Ca6SnSe2S6 (Fm-3m)
functional: PBEsol
m$_{e}$*: 0.34 m_e

delafossite CuO$_{2}$Y (R$\bar{3}$m)
functional: r²SCAN+D3(BJ)
remark: without LO-TO splitting
highest-frequency Γ mode without LO–TO splitting: 687 cm-1

ordered ZnSe$_{0.8}$Te$_{0.2}$ (I$\bar{4}$m2)
functional: Stillinger-Weber (force field)
cell volume per atom: 24 A^3/atom

Ba$_{2}$O$_{6}$PtTi (Fm$\bar{3}$m)
functional: LDA
heat of formation: -2.7 eV/atom

ordered Ta$_{0.75}$Nb$_{0.25}$ (Fm$\bar{3}$m)
functional: LAK
density of electronic states g(E) within roughly 0.2 eV on either side of the Fermi level: 1.347 states/eV per atom
mean Fermi velocity ⟨v$_{F}$⟩: 5.420 10⁵ m/s

Ca$_{3}$MoO$_{6}$ (R3)
functional: r²SCAN
heat of formation: -2.9 eV/atom

BaBiO$_{6}$SrV (R3)
functional: LDA
cell volume per atom: 14 A^3/atom

AgAuCuZn (Pmmm), in the RhAuCuZn lattice
functional: r²SCAN
density of electronic states g(E) within roughly 0.2 eV on either side of the Fermi level: 0.263 states/eV per atom
mean Fermi velocity ⟨v$_{F}$⟩: 10.84 10⁵ m/s
orientationally averaged unscreened plasma frequency: 8.687 eV
orientation-averaged ρλ product: 8.161 10⁻¹⁶ Ω m²

CaZn2GaAl (I-4m2)
functional: r²SCAN
cell volume per atom: 19 A^3/atom

SnGe2SiO8 (P-4)
functional: r²SCAN
lattice parameter a: 5.046 Å
unit-cell edge length c: 7.923 Å
calculated density: 3.458 g/cc
mean nearest-neighbour (NN) spacing: 1.710 Å

AsIn$_{4}$NPSb (Cm), uniaxial [010] strain of +0.75%
functional: PET-OMat-S+D3(BJ) (machine-learned potential)
remark: without LO-TO splitting
highest-frequency Γ mode without LO–TO splitting: 479 cm-1

ordered K$_{0.5}$Na$_{1.5}$Te (P$\bar{4}$m2)
functional: HSE06
remark: doubtful
hole eff. mass (directional harmonic avg.): 0.940 m_e

GeInK (P$\bar{6}$m2)
functional: PBEsol
cell volume per atom: 32 A^3/atom

CdGaInO$_{6}$Si (R3)
functional: SCAN
remark: doubtful
hole eff. mass (directional harmonic avg.): 2.234 m_e

HfLaN$_{2}$ (R$\bar{3}$m)
functional: PBEsol
orientation-averaged ρλ product: 13.40 10⁻¹⁶ Ω m²
basal-plane ρλ: 12.55 10⁻¹⁶ Ω m²
(ρλ)_c: 15.48 10⁻¹⁶ Ω m²
Voigt-Reuss-Hill Poisson ratio ν$_{VRH}$: 0.236
polycrystalline P-wave velocity: 5.979 km s⁻¹
v$_{t}$ (polycrystal): 3.513 km s⁻¹

WSi2 (P6422), on the lattice of MnSi2
functional: PBEsol
lowest ω$_{opt}$(Γ) (< 0 if imaginary): 168.5 cm-1

BSe (R-3m), +2% biaxial strain in the (0001) plane, other dimensions held
functional: r²SCAN+D3(BJ)
mean nearest-neighbour (NN) spacing: 1.899 Å
distance from selenium to the closest atom in its first coordination shell: 2.118 Å
maximum first-shell bond length around selenium: 2.118 Å

AlCuNi (Imma)
functional: PBEsol
Θ$_{D}$ (elastic): 464.5 K

GaHfPt$_{6}$ (P4/mmm)
functional: HSE03
density of electronic states g(E) within roughly 0.2 eV on either side of the Fermi level: 0.434 states/eV per atom

ordered Sc$_{0.5}$In$_{0.5}$N (I4$_{1}$/amd), pressurized to 2.5 GPa
functional: HSE06
calculated lowest direct bandgap: 2.895 eV

Ir$_{3}$PtRh$_{4}$ (R$\bar{3}$m)
functional: HSE06
v$_{t}$ (polycrystal): 3.235 km s⁻¹
Θ$_{D}$ (elastic): 445.9 K

α-AgGaO$_{2}$, shear strain of +1.5% between the [11$\bar{2}$0] and [0001] directions
functional: HSE06
calculated E$_{g}$: 2.0 eV
experimental value: unstrained AgGaO2 (R-3m): optical gap 2.4 eV (powder, optical onset)

In4P2NSb (P3m1)
functional: PBEsol
bulk modulus: 64 GPa

Ge$_{8}$PbSn$_{3}$ (P3m1), (11$\bar{2}$0) biaxial strain, ε = -1.5%
functional: r²SCAN
lowest ω$_{opt}$(Γ) (< 0 if imaginary): 25.79 cm-1